| compound | symmetry | system | method | remark | result | observed |
|---|---|---|---|---|---|---|
| trigonal Cd2Mg2SSe3 | P3m1, trigonal | - | r2SCAN+D3(BJ) | - | static dielectric constant 8 | - |
| hexagonal VPdS2 | P-6m2, hexagonal | - | hybrid DFT (HSE06) | - | atomic volume 16 Å^3/atom | - |
| Cu3Sc | I4/mmm | - | hybrid DFT (HSE06) | - | density of electronic states g(E) within roughly 0.2 eV on either side of the Fermi level 0.319 states/eV per atom; Fermi velocity averaged over the Fermi surface 6.723 10⁵ m/s | - |
| tetragonal SrZrO2S | P4mm, tetragonal | - | hybrid DFT (HSE06) | - | theoretical E_g (direct) 4.669 eV | - |
| orthorhombic PbLaAuSeTe2 | Cmcm, orthorhombic | - | PET-OMAD-S (machine-learned potential) | without LO-TO splitting | highest optical phonon frequency at Γ 157 cm⁻¹ | - |
| Ta2PtAl3 | P3m1 | - | r2SCAN-L | - | formation energy from the elements -0.2 eV per atom | - |
| MgSeO4 | I-4 | - | DFT (PBEsol) | - | single-crystal elastic constant C33 17.18 GPa; single-crystal elastic constant C44 5.93 GPa; ν_VRH 0.272; longitudinal sound speed in the polycrystalline material 2.938 km s⁻¹; speed of sound (shear waves, polycrystal) 1.644 km s⁻¹; θ_D from elastic constants 205.0 K | - |
| trigonal GaAlPSb | P3m1, trigonal | - | hybrid DFT (HSE06) | - | theoretical E_g (direct) 0.877 eV; harmonic mean of the directional hole effective masses 0.189 mₑ | - |
| tetragonal Ba2GaTaO6 | P4/mmm, tetragonal | - | PET-OMAD-S (machine-learned potential) | without LO-TO splitting | highest optical phonon frequency at Γ 691 cm⁻¹ | - |
| trigonal HfSn3SSe7 | P3m1, trigonal | - | r2SCAN+D3(BJ) | - | lowest optical-branch frequency at the BZ center (negative for an imaginary mode) 14.64 cm⁻¹ | - |
| trigonal Zr3S5Te | P3m1, trigonal | - | MN12-SX | - | density of electronic states g(E) within roughly 0.2 eV on either side of the Fermi level 0.105 states/eV per atom | - |
| monoclinic MoNbAl6 | C2/m, monoclinic | - | DFT (r2SCAN) | - | average distance from the Mo site to its 12 nearest neighbors 2.780 Å | - |
| Zn2STe | P3m1 | +2.4% biaxial strain in the (11-20) plane, other dimensions held | hybrid DFT (HSE06) | - | lowest optical-branch frequency at the BZ center (negative for an imaginary mode) 30.51 cm⁻¹ | - |
| BeS | P42/mnm | +4.5% biaxial strain in the (001) plane | DFT (PBEsol) | without LO-TO splitting | highest optical phonon frequency at Γ 595 cm⁻¹ | - |
| tetragonal VZnGa2 | P4/mmm, tetragonal | - | MACE-MPA-0 (machine-learned potential) | - | formation energy from the elements -0.1 eV per atom | - |
| tetragonal LaLuScAg3 | I4/mmm, tetragonal | - | DFT (PBEsol) | without LO-TO splitting | highest optical phonon frequency at Γ 184 cm⁻¹ | - |
| tetragonal La2CdO2 | I4/mmm, tetragonal | with the lattice vectors of La2ZnO2 | DFT (PBEsol) | - | lowest optical-branch frequency at the BZ center (negative for an imaginary mode) 79.57 cm⁻¹ | - |
| HfS3 | P21/m | +3% uniaxial strain along [100] | HSE06+D3 | - | theoretical E_g (direct) 1.942 eV; ΔE vs. the undeformed cell 5.416 meV atom⁻¹; uniaxial stress (tension positive) 2.802 GPa | HfS3 (monoclinic ZrSe3-type, P21/m): smallest direct gap = 2.3 eV (nanostructure, UV-vis-NIR absorption) |
| RbMoTeO6 | P312 | -0.5% uniaxial strain along [0001] | OFR2 | - | theoretical band gap 0.0 eV | - |
| tetragonal AuBiF4 | I41/amd, tetragonal | - | SevenNet-l3i5 (machine-learned potential) | without LO-TO splitting | highest optical phonon frequency at Γ 382 cm⁻¹ | - |
| rhombohedral Hf2Mn3Fe | R-3m, rhombohedral | under uniaxial strain of +2% in the [0001] direction | HSEsol | - | magnetic moment 1.8 μB per atom | - |
| orthorhombic strontium dioxide (SrO2) | Immm, orthorhombic | - | hybrid DFT (HSE06) | - | theoretical band gap 4.2 eV | - |
| cubic Cu4Si | Im-3m, cubic | - | hybrid DFT (HSE06) | - | density of electronic states g(E) within roughly 0.2 eV on either side of the Fermi level 0.143 states/eV per atom | - |
| rhombohedral TiSiC2 | R3m, rhombohedral | under uniaxial strain of +1% in the [0001] direction | rSCAN | - | theoretical band gap 1.5 eV | - |
| WAlS3O | P-1 | - | hybrid DFT (HSE06) | - | atomic volume 18 Å^3/atom | - |
| trigonal GePb2Te3 | P-3m1, trigonal | at p = 4 GPa | CAM-B3LYP | - | atomic volume 31 Å^3/atom | - |
| monoclinic La2Sn2S3OCl2 | Pm, monoclinic | - | MACE-MPA-0 (machine-learned potential) | - | atomic volume 31 Å^3/atom | - |
| cubic Ba2RuTlO6 | Fm-3m, cubic | with the lattice vectors of Ba2RuAlO6 | hybrid DFT (HSE06) | without LO-TO splitting | highest optical phonon frequency at Γ 981 cm⁻¹ | - |
| orthorhombic MnGa | Cmcm, orthorhombic | - | PET-OMat-S (machine-learned potential) | without LO-TO splitting | highest optical phonon frequency at Γ 263 cm⁻¹ | - |
| hexagonal V2CSb | P63/mmc, hexagonal | - | DFT (r2SCAN) | - | density of electronic states g(E) within roughly 0.2 eV on either side of the Fermi level 0.936 states/eV per atom | - |
| cubic ZrPtNi4 | F-43m, cubic | at p = 7.5 GPa | MACE-MPA-0 (machine-learned potential) | - | lowest optical-branch frequency at the BZ center (negative for an imaginary mode) 112.0 cm⁻¹ | - |
| cubic vanadium trifluoride (VF3) | Pm-3m, cubic | - | DFT (PBEsol) | - | atomic volume 14 Å^3/atom | VF3 (R-3c): volume = 12.95 Å³/atom (diffraction) |